First-principles data

Crystal, Symmetry, System, Functional, Remark, net magnetic moment μ [μB per atom], measured
ScTi2As, "Cmcm, no. 63", -, hybrid DFT (HSE06), -, 0.44, -
D019 WCo3, "P63/mmc, no. 194", (10-10) in-plane biaxial strain of +0.8%, DFT-PBEsol, -, 0.20, -
URuGa, "P-62m, no. 189", under uniaxial strain of +2.25% in the [0001] direction, DFT-PBEsol, -, 0.50, -
Zr2CoAu3, "P4mm, no. 99", same cell size and shape as Zr2PdAu3, mBEEF, -, 0.12, -
TiNb3SSe7, "Pm, no. 6", -, rev-vdW-DF2, "doubtful: a missing or small moment may come from starting with too little spin, or none", 0.07, -
gadolinium trihydride (GdH3), "P63/mmc, no. 194", "+2% biaxial strain in (0001), no Poisson relaxation", hybrid DFT (HSE06), -, 1.75, -
FeSi2, P6/mmm, -, hybrid DFT (HSE06), -, 1.03, -
BaLaFeRuO6, I-4, -, mBEEF, -, 0.70, -
KRuBi2O6, "R3, no. 146", "-3.6% biaxial strain in (0001), no Poisson relaxation", hybrid DFT (HSE06), -, 0.30, -
CoNiPt6, "I4/mmm, no. 139", -, DFT (r2SCAN), -, 0.66, -
L10 PtFe, "P4/mmm, no. 123", (001) in-plane biaxial strain of -0.8%, optB88-vdW, not the ground state, 0.00, unstrained PtFe (P4/mmm): net moment = 1.7 μB/atom
Y2CoNi4Si3, "P-4m2, no. 115", same cell size and shape as Y2CoNi4Ge3, DFT-PBEsol, doubtful, 0.22, -
Ru2CoPt4Ti, "P4/mmm, no. 123", -, DFT-PBEsol, not the ground state, 0.35, -
MnPd4Ag, "P-1, no. 2", -, HSE12s, -, 0.00, -
W2Fe3As, "P63/mmc, no. 194", same cell size and shape as W2Fe3P, DFT (LDA), -, 0.20, -
Fe4Ni2GaPb, "P-4m2, no. 115", -, DFT-PBEsol, -, 1.19, -